PET-OMat-S (machine-learned potential) run on Pt2B (Fm-3m) finished: average volume per atom = 13.1 A^3/atom
EAM (force field) run on tetragonal NiPtCo₂Cu₂ (P4/mmm, #123), -1% equibiaxial strain in (001) finished: average volume per atom = 11.8 A^3/atom
GGA-PBEsol run on CaGa2Se4 (I422) finished: average volume per atom = 24.3 A^3/atom; vs experimental value: CaGa2Se4 (Fddd): volume 25.00 Å³/atom (diffraction)
r2SCAN meta-GGA run on WMo (P42/mmc) finished: average volume per atom = 16.0 A^3/atom
r2SCAN meta-GGA run on tetragonal AlIr₃V₂ (P4/mmm, #123) finished: average volume per atom = 13.6 A^3/atom
MACE-MPA-0 (machine-learned potential) run on tetragonal AlZnPdRh (P4mm, #99), 3 GPa finished: average volume per atom = 13.7 A^3/atom
optB88-vdW run on cubic Cr₄TaTi (F4̄3m, #216), +2% equibiaxial strain in (110) finished: average volume per atom = 13.7 A^3/atom
r2SCAN meta-GGA run on tetragonal CuNiZn₂ (P4/mmm, #123) finished: average volume per atom = 12.0 A^3/atom
AM05 run on hexagonal BiTeF (P6₃mc, #186), +2% equibiaxial strain in (0001) finished: average volume per atom = 28.0 A^3/atom
r2SCAN+SOC run on BeCu2SnTe4 (I-42m) finished: average volume per atom = 27.1 A^3/atom
MACE-MPA-0 (machine-learned potential) run on VMnIrNi (Pmmm) finished: average volume per atom = 12.7 A^3/atom
r2SCAN meta-GGA run on rhombohedral ZnNaSH (R3̄m, #166) finished: average volume per atom = 16.5 A^3/atom